Simulation summary

r²SCAN run on AgCu₃O₄ (P6̄m2, no. 187) finished: density = 6.73 g/cm³, energy above competing phases = 63 meV/atom, cohesive energy = 3.82 eV/atom
r2SCAN+rVV10 run on La₃NTe₃ (Pnma, no. 62), (100) surface finished: surface energy = 0.4 J/m²
r²SCAN run on Na3BO3 (R-3c) finished: volume = 13 Å³ per atom [experimental value: Na3BO3 (P21/c): volume = 12.18 Å³/atom (diffraction)]
GGA-PBEsol run on Ir₄GaGe₃ (Pm, no. 6) finished: formation energy = -0.3 eV per atom
HSE run on BaLaMgNbO₆ (R3, no. 146) finished: calculated least direct gap = 5.11 eV, calculated band gap with spin-orbit coupling = 5.11 eV
r2SCAN+rVV10 run on Nd₃AlBr₃ (Pm3̄m, no. 221) finished: volume = 31 Å³ per atom
RPBE run on Mo₃GaSi₅ (C2, no. 5), (001) surface finished: adsorption energy of O by RPBE = -0.66 eV, adsorption energy of C by RPBE = 1.76 eV, adsorption energy of C less that of O by RPBE = 2.42 eV
HSE run on MnGaO₃ (C2/m, no. 12) finished: net magnetic moment = 0.0 μB per atom